Benchmark for C2H12N2O7P2 (P-1)

Volume
- calculated, r2SCAN+rVV10: 8.59 Å³/atom
- expt.: 8.93 Å³/atom (diffraction)